Calculated properties

Within DD-RSH-CAM, pyrite-type SnO2 (uniaxial strain ε = +1% along [111]) is found to have a computed energy gap of 3.68 eV. When unstrained SnO2 (rutile, P42/mnm) is measured, the band gap is 3.8 eV (powder, UV-vis-NIR diffuse reflectance).